Computed values

## Al1 O3 Sc1 (space group P3m1)
MACE-MPA-0 (machine-learned potential) results
lowest optical-branch frequency at the BZ center (negative for an imaginary mode): 126.8 cm^-1

## Cr1 Hf1 Sb2 (space group P-3m1)
rSCAN results
computed Eg: 0.0 eV

## C2 Hf1 Ta1 (space group P4/mmm)
r2SCAN results
density of states within about 0.2 eV of the Fermi energy: 0.247 states/eV per atom
mean magnitude of the group velocity on the Fermi surface: 8.646 10⁵ m/s

## Al2 C1 Hf1 N2 (space group I4/mmm)
PBEsol results
heat of formation: -1.1 eV atom⁻¹

## MnCoNi2 (space group R3m)
PBEsol results
total magnetic moment per atom: 1.5 μ_B/atom

## LiNbS3 (space group R-3), -1.5% uniaxial strain along [1-100]
HSE06@PBE results
computed minimum vertical band gap: 2.077 eV

## Hf3 Zn1 (space group Pmm2)
PBEsol results
heat of formation: 0.0 eV atom⁻¹

## trigonal Se (space group P3_221), -4.5% uniaxial strain along [1-100]
PET-OMAD-S+D3(BJ) (machine-learned potential) results
remark: without LO-TO splitting
ω_max(Γ): 239 cm^-1
observed: unstrained Se (chain-structured selenium, P3121): highest zone-centre phonon = 236 cm⁻¹ (powder, Raman spectroscopy)